Compound	Space group	lab value	Theory	Remark	Result
Al1 Ga2 In1 P3 Sb1	Cm	-	HSE06 hybrid DFT	-	maximum zone-centre vibrational frequency of the computational cell 395.2 1/cm; ΔH_mix relative to In3AlP3Sb (R3m) and Ga3AlP3Sb (R3m) 13.54 meV atom⁻¹
Al2 Ba1 Ga2 Pb1 Se8	P422	-	optB88-vdW	-	maximum zone-centre vibrational frequency of the computational cell 376.7 1/cm; ΔH_mix relative to PbGaAlSe4 (P4/nbm) and BaGaAlSe4 (P4/nbm) 1.731 meV atom⁻¹
P1 Sb3 Si1 Sn1 Zn2	P1	-	HSE06 hybrid DFT	-	maximum zone-centre vibrational frequency of the computational cell 422.3 1/cm; ΔH_mix relative to Zn2SnSiP4 (I-4) and Zn2SnSiSb4 (I-4) 26.96 meV atom⁻¹
Ca1 Fe2 Hf1 O6	R3	-	r2SCAN meta-GGA	not the ground state	maximum zone-centre vibrational frequency of the computational cell 670.0 1/cm; largest local spin magnetic moment μ_spin 4.033 μB
RbBeBr2Cl	Cmc21	-	r2SCAN meta-GGA	-	maximum zone-centre vibrational frequency of the computational cell 559.3 1/cm; ΔH_mix relative to RbBeCl3 (Cmc21) and RbBeBr3 (Cmc21) -2.324 meV atom⁻¹
Br3 Ca2 Cl3 Li2	P1	-	GGA-PBEsol	-	maximum zone-centre vibrational frequency of the computational cell 290.8 1/cm; ΔH_mix relative to LiCaCl3 (R3c) and LiCaBr3 (R3c) 6.253 meV atom⁻¹
Mo3 Ti1	Immm	-	EAM (force field)	-	maximum zone-centre vibrational frequency of the computational cell 291.4 1/cm
Ga2 In2 Se5 Te1	Cm	-	HSE06+D3(BJ)	-	maximum zone-centre vibrational frequency of the computational cell 287.4 1/cm; ΔH_mix relative to InGaSe3 (Cmc21) and InGaTe3 (Cmc21) 3.368 meV atom⁻¹
Ga1 In1 Sb2 Se2	Pm	-	rVV10	-	maximum zone-centre vibrational frequency of the computational cell 228.8 1/cm; ΔH_mix relative to InSbSe (Pm) and GaSbSe (Pm) 7.755 meV atom⁻¹
Al1 As1 Ga3 P2 Sb1	Pmm2	-	PBEsol+D3(BJ)-ATM+SOC	-	maximum zone-centre vibrational frequency of the computational cell 411.6 1/cm; ΔH_mix relative to Ga4P2AsSb (Pmm2) and Al4P2AsSb (Pmm2) -5.971 meV atom⁻¹
2H-GaCuO2	P63/mmc	-	r2SCAN meta-GGA	-	maximum zone-centre vibrational frequency of the computational cell 769.6 1/cm
Pb2HgS2Se	P1	-	HSE06 hybrid DFT	-	maximum zone-centre vibrational frequency of the computational cell 268.7 1/cm
kagome-staircase nickel orthovanadate	-	ordered moment = 2.4 μB (single crystal, for Ni, 0.1 K, single-crystal neutron diffraction)	HSE06 hybrid DFT	-	maximum zone-centre vibrational frequency of the computational cell 921.9 1/cm; largest local spin magnetic moment μ_spin 1.734 μB
K1 Li1 Mg1 Te2	Cm	-	r2SCAN meta-GGA	-	maximum zone-centre vibrational frequency of the computational cell 344.1 1/cm
Ba2 Br2 Te1	R-3m	-	HSE06+D3(BJ)	-	maximum zone-centre vibrational frequency of the computational cell 132.2 1/cm
Ca1 O8 W2 Zn1	I-4	-	PET-OMAD-S (machine-learned potential)	-	maximum zone-centre vibrational frequency of the computational cell 884.9 1/cm
Au1 C2 Na1	P-6m2	-	GGA-PBEsol	-	maximum zone-centre vibrational frequency of the computational cell 1985 1/cm
ZnC4H4Se4	C2	-	GGA-PBEsol	-	maximum zone-centre vibrational frequency of the computational cell 2941 1/cm
Ga1 Hf1 Ta1	P4/nmm	-	r2SCAN meta-GGA	-	maximum zone-centre vibrational frequency of the computational cell 227.7 1/cm
Cd1 Mg2 S1 Te4 Zn2	Cm	-	HSE06 hybrid DFT	-	maximum zone-centre vibrational frequency of the computational cell 332.8 1/cm; ΔH_mix relative to CdZn4STe4 (Imm2) and CdMg4STe4 (Imm2) 7.841 meV atom⁻¹
Co3 Ga2 V1	Cmmm	-	MACE-MPA-0 (machine-learned potential)	doubtful: it relaxed to a cell whose proportions differ from the given one's by over 8%	maximum zone-centre vibrational frequency of the computational cell 261.7 1/cm
O12 Sc2 W1 Y4	P1	-	r2SCAN meta-GGA	-	maximum zone-centre vibrational frequency of the computational cell 814.4 1/cm; ΔH_mix relative to Sc6WO12 (R-3) and Y6WO12 (R-3) 11.62 meV atom⁻¹
cadmium difluoride	P4_2/mnm	-	r2SCAN meta-GGA	-	maximum zone-centre vibrational frequency of the computational cell 464.4 1/cm
In2PBi	I-42d	-	r2SCAN meta-GGA	-	maximum zone-centre vibrational frequency of the computational cell 300.0 1/cm